First-principles data

According to r2SCAN, Cu2Pt3Ti [Cmmm] has a volume of 14.0 Å^3/atom.

According to PBEsol, AlMn [Pm-3m] ((110) biaxial strain, ε = +1%) has a volume of 12.5 Å^3/atom.

According to PET-OMat-S (machine-learned potential), Pt12CuMnTa2 [I4/mmm] ((001) biaxial strain, ε = -1%) has a volume of 15.4 Å^3/atom.

At the PET-OMat-S (machine-learned potential) level, Nb5CN4 [R-3m] (at 6 GPa) shows a volume of 10.9 Å^3/atom.

At the r2SCAN level, GaCu6 [R-3m] shows a volume of 11.9 Å^3/atom.

According to r2SCAN, BaSb3 [P21/c] ((001) biaxial strain, ε = -1.2%) has a volume of 36.9 Å^3/atom.

According to MACE-MPA-0 (machine-learned potential), SrKSb [P63/mmc] has a volume of 35.1 Å^3/atom.

At the PBEsol level, RuZr6Si2 [P-62m] shows a volume of 19.1 Å^3/atom.

According to PBEsol, Au6LaSi2 [P4/mmm] ((001) biaxial strain, ε = -1.6%) has a volume of 18.0 Å^3/atom.

At the PET-OMAD-S (machine-learned potential) level, Bi5PbHg2 [Cm] ((010) biaxial strain, ε = +0.8%) shows a volume of 29.2 Å^3/atom.

According to r2SCAN, GaInSc2N4 [Ima2] has a volume of 14.0 Å^3/atom.

At the PET-OMat-S (machine-learned potential) level, Mo2Nb4Si3Ge [Imma] shows a volume of 15.8 Å^3/atom.

At the BEEF-vdW level, CuV7 [Im-3m] shows a volume of 13.3 Å^3/atom.

According to r2SCAN, ordered InAs0.25Sb0.75 [Fmm2] has a volume of 33.5 Å^3/atom.

According to PBEsol, Nb2TiWO8 [Cm] has a volume of 12.6 Å^3/atom.

In the lab, unstrained MgTe (P63mc) shows a volume of 32.42 Å³/atom (diffraction). At the PBEsol level, MgTe [P42/mnm] (ε_[100] = +0.5%, uniaxial) shows a volume of 34.9 Å^3/atom.

According to rev-vdW-DF2, P8Se11O [P1] has a volume of 23.6 Å^3/atom.

According to PET-OMat-S (machine-learned potential), GaCoF6 [R-3] has a volume of 12.5 Å^3/atom.

According to LDA, AgLi2Cl [Cmcm] has a volume of 16.3 Å^3/atom.

At the TM level, CdHgTiSe4 [I-4] shows a volume of 26.8 Å^3/atom.

At the SevenNet-l3i5 (machine-learned potential) level, NiRu2Mo [P4/mmm] (ε_[100] = -0.8%, uniaxial) shows a volume of 13.6 Å^3/atom.

At the r²SCAN+D3(BJ) level, C2H4N2Te2 [P21/c] shows a volume of 16.0 Å^3/atom.

According to HSE06, Rb2O8IBr [I-4m2] (at 7.5 gigapascals) has a volume of 16.1 Å^3/atom.

According to PBEsol, In3Hg2Li3Se8 [P-4] has a volume of 26.5 Å^3/atom.

At the PBEsol level, IrCoTa2Ge2 [Pmc21] shows a volume of 14.5 Å^3/atom.

At the OFR2 level, LuScP2 [R-3m] shows a volume of 19.5 Å^3/atom.

According to PBEsol, TmCsS2 [R-3m] ((0001) biaxial strain, ε = +2%) has a volume of 28.4 Å^3/atom.

In experiments on unstrained Ag (P63/mmc), the volume is 18.04 Å³/atom (diffraction). At the LDA level, 4H-Ag [P63/mmc] (-1% uniaxial strain along [11-20]) shows a volume of 16.0 Å^3/atom.

As measured, TiLa2MgO6 (P21/c) has a volume of 12.10 Å³/atom (diffraction). According to HSE06, TiLa2MgO6 [R-3] has a volume of 12.1 Å^3/atom.

According to HSE06+D3, Nb2Re2S7Te [Pm] has a volume of 19.0 Å^3/atom.

Measurements on C6H6N4O2 (P-1) find a volume of 9.31 Å³/atom (153 K, diffraction). According to rVV10, C6H6N4O2 [P-1] has a volume of 9.1 Å^3/atom.

Experiment gives CdO (Fm-3m) at ambient pressure a volume of 12.94 Å³/atom (diffraction). According to HSE06, CdO [P63mc] (at 4 gigapascals) has a volume of 16.0 Å^3/atom.